Calculated properties

compound & symmetry & case & theory & remark & result & lab value \\
\hline
PbMo3Nb3Ge & R3 & under uniaxial strain of +3% in the [0001] direction, other dimensions fixed & HSEsol+SOC & - & computed E_gap 0.00 eV & - \\
InGeTe2 & Fd-3m & - & GGA-PBEsol & - & V/N 27.3 Å3/atom & - \\
gallium mononitride (GaN) & P4_2/mnm & - & r²SCAN & - & bulk elastic modulus 185 GPa & GaN (wurtzite, P63mc): bulk modulus 204 GPa \\
TiGeO4 & I-4 & - & HSE06 & - & electron effective mass 2.29 m₀ & - \\
Sn2Pt5 & P4/mmm & uniaxial [110] strain of -1% & GGA-PBEsol & - & V/N 17.3 Å3/atom & - \\
Y2Co2CIn2 & C2/m & - & PET-OMat-S (machine-learned potential) & - & lowest Γ-point phonon frequency excluding acoustic modes (imaginary reported as negative) 72.46 cm^-1 & - \\
Zn2MgBa & R3m & - & r²SCAN & doubtful: the k-mesh, or the interpolation on it, may be too coarse & length of lattice vector a 4.501 angstrom; cell parameter along the c axis 18.78 angstrom & - \\
B19 PtTi & - & - & GGA-PBEsol & - & computed E_gap 0.00 eV & - \\
Zn4SeTe2S & Cm & uniaxial [001] strain of +1.6% & MACE-MPA-0 (machine-learned potential) & - & strain energy 1.208 meV per atom; uniaxial stress (+ tensile, − compressive) 0.962 GPa & - \\
anatase (titanium(IV) oxide) & - & applied [001]–[110] shear of +2.25% & vdW-DF-cx & - & computed direct band gap 2.424 eV & unstrained TiO2 (anatase, I41/amd): smallest direct gap 3.98 eV (experiment quoted from earlier work) \\
CuLaO3 & R-3c & uniaxial [0001] strain of -2% & r²SCAN & - & length of lattice vector a 5.530 angstrom; cell parameter along the c axis 12.91 angstrom; theoretical density 7.301 g/cm^3; mean NN distance 2.052 angstrom; smallest first-neighbour distance of lanthanum 2.471 angstrom; first-shell La bond distance (max.) 2.695 angstrom & unstrained CuLaO3 (trigonal, R-3c): a = 5.499, c = 13.217 Å \\
Cu2HgIn2Se5 & Cm & - & r²SCAN & - & V/N 25.5 Å3/atom & - \\
Pu2SOH2 & P-4m2 & - & GGA-PBEsol & - & V/N 15.0 Å3/atom & - \\
Pt2Ta2S6TeSe & Cm & - & HSE06 & - & formation energy from the elements -0.65 eV/atom & - \\
In2SeS & P-6m2 & (0001) in-plane biaxial strain of +2%, no out-of-plane cell relaxation & LDA & - & computed E_gap 0.16 eV & - \\
PbCd3S4 & Pm & - & HSE06 & - & lowest photon energy hν with α ≥ 10 μm⁻¹ 3.008 eV; reflectance R at λ = 589 nm 18.17 %; real part of the complex refractive index at 589 nm 2.486; imaginary part of the refractive index at 589 nm 0.000; real part of the complex refractive index at 193 nm 2.250; imaginary part of the refractive index at 193 nm 1.681 & - \\
Nb6GaGe & Pm-3 & - & GGA-PBEsol & - & formation energy from the elements -0.28 eV/atom & - \\
La4GeAsTe2 & P2/m & - & HSE06 & - & lowest Γ-point phonon frequency excluding acoustic modes (imaginary reported as negative) 67.60 cm^-1 & - \\
manganese fluorotitanate (MnTiF6) & P-1 & (010) plane strained biaxially by -3% & HSE06 & - & computed E_gap 3.38 eV & - \\
2H-CuScO2 & P6_3/mmc & uniaxial [0001] strain of +1.5% & r²SCAN & - & computed E_gap 2.59 eV & unstrained CuScO2 (phase not stated): band gap 3.5 eV \\
TeSe3O8 & Pm & uniaxial [010] strain of +2% & rev-vdW-DF2 & - & lowest photon energy hν with α ≥ 10 μm⁻¹ 3.648 eV; reflectance R at λ = 589 nm 17.37 %; real part of the complex refractive index at 589 nm 2.429; imaginary part of the refractive index at 589 nm 0.000; real part of the complex refractive index at 193 nm 1.701; imaginary part of the refractive index at 193 nm 1.596 & - \\
ZrTaAl & P63/mmc & - & EAM (force field) & - & VRH shear modulus G 21.50 GPa; E_Hill 60.61 GPa; C11 162.0 GPa; C12 108.1 GPa; C13 68.52 GPa; C33 187.4 GPa & - \\
Sr4Sb2S & I4/mmm & - & SevenNet-l3i5 (machine-learned potential) & - & VRH shear modulus G 9.27 GPa; E_Hill 25.43 GPa; isotropic Poisson ratio (VRH) 0.372; speed of sound (longitudinal, polycrystalline) 3.358 km/s; transverse sound velocity v_t of the polycrystalline aggregate 1.517 km/s; Debye temperature from elastic constants 153.0 K & - \\
YMn3Zn9 & C2/m & - & HSE06 & not the ground state & DOS within ~0.4 eV of E_F 0.351 states/eV per atom; near-E_F spin polarization -8.80 %; largest on-site spin moment 4.027 μ_B & - \\
Mg2Cd2SeTe3 & Amm2 & - & r²SCAN & - & formation energy from the elements -0.87 eV/atom & - \\
CdBaGeS4 & P2_1/m & - & HSE06 & - & lowest photon energy hν with α ≥ 10 μm⁻¹ 4.207 eV; reflectance R at λ = 589 nm 16.55 %; real part of the complex refractive index at 589 nm 2.372; imaginary part of the refractive index at 589 nm 0.000; real part of the complex refractive index at 193 nm 2.575; imaginary part of the refractive index at 193 nm 1.637 & - \\
Cd5Be3S7Te & Cm & -2% uniaxial strain along [010] & r2SCAN0 & - & computed direct band gap 3.187 eV & - \\
Ir3Si4 & R-3m & - & GGA-PBEsol & - & V/N 15.1 Å3/atom & - \\
VNa2KO4 & I-42m & - & SCAN+rVV10 & - & V/N 14.6 Å3/atom & - \\
ScHf2N & P6_3/mmc & - & r²SCAN & - & theoretical density 9.773 g/cm^3; mean NN distance 2.502 angstrom; length of lattice vector a 3.228 angstrom; cell parameter along the c axis 15.66 angstrom; mean Sc-site bond distance (CN = 12) 3.228 angstrom & - \\
FeW4MoTa6 & Imm2 & - & GGA-PBEsol & - & formation energy from the elements -0.11 eV/atom & - \\
Sn2U & Cmmm & - & GGA-PBEsol & - & computed E_gap 0.00 eV & - \\